Calculated properties

crystal, symmetry, case, theory, result, experiment
PtPdSi2, P21/m, "neutral Pd vacancy, 32-atom cell, from the pure elements", PET-OMat-S (machine-learned potential), defect formation energy 1.75 eV, -
corundum-type diindium trioxide, "R-3c, No. 167", -, PBEsol+D3, atomic volume 12.6 Å^3/atom, volume 12.61 Å³/atom (diffraction)
NbO4Zr, "P-4m2, No. 115", "neutral Zr_{Nb} defect, 24-site supercell, all Δμ = 0 relative to the elemental phases", MACE-MPA-0 (machine-learned potential), defect formation energy -3.73 eV, -
Ga3PAs2, P3m1, -, PBE, calculated energy band gap 0.48 eV, -